First-principles data

Crystal & Symmetry & experiment & Theory & Remark & Top optical phonon [cm-1] \\
\hline
S (sulfur) & P3$_1$21, No. 152 & S (Fddd): highest zone-centre phonon 476.8 cm⁻¹ (vibrational spectroscopy below 20 K) & r2SCAN & without LO-TO splitting & 493 \\
PbZn$_2$SeTe$_2$ & Cm, No. 8 & - & PBEsol & without LO-TO splitting & 203 \\